We ran DFT-r2SCAN on SnNb3(PO4)6 [#146] and found that its mean atomic volume is 14.3 Å^3/atom.
We ran DFT-r2SCAN on BaCu4TiO(PO4)4 [#90] and found that its mean atomic volume is 12.2 Å^3/atom. In experiments on BaCu4TiO(PO4)4 (P4212), the volume is 12.16 Å³/atom (294 K, diffraction).
We ran DFT-r2SCAN on Ba4Ir3O10 [P21/c] and found that its mean atomic volume is 15.0 Å^3/atom. In the lab, it shows a volume of 15.01 Å³/atom (diffraction).
When MgZn2Te3 [#9] is calculated with r2SCAN+rVV10, the mean atomic volume is 29.8 Å^3/atom.
We ran DFT-r2SCAN on Y2Se2S [#63] and found that its mean atomic volume is 24.7 Å^3/atom.
We ran r2SCAN+rVV10 on Sr4SbAsO [#107] and found that its mean atomic volume is 28.9 Å^3/atom.
We ran DFT-r2SCAN on HfGe(BO3)2 [#148] and found that its mean atomic volume is 11.1 Å^3/atom.
When Sr2OI2 [#72] is calculated with r2SCAN+rVV10, the mean atomic volume is 31.3 Å^3/atom. Experiment gives Sr2OI2 (Ibam) a volume of 31.09 Å³/atom (173 K, diffraction).
We ran DFT-r2SCAN on BiSc3S6 [#11] and found that its mean atomic volume is 21.0 Å^3/atom.
When alpha-CsHF2 [I4/mcm] is calculated with DFT-r2SCAN, the mean atomic volume is 18.3 Å^3/atom.
When wurtzite BeTe is calculated with DFT-r2SCAN, the mean atomic volume is 22.6 Å^3/atom.
When BaCaAs2 [#187] is calculated with r2SCAN+rVV10, the mean atomic volume is 31.1 Å^3/atom.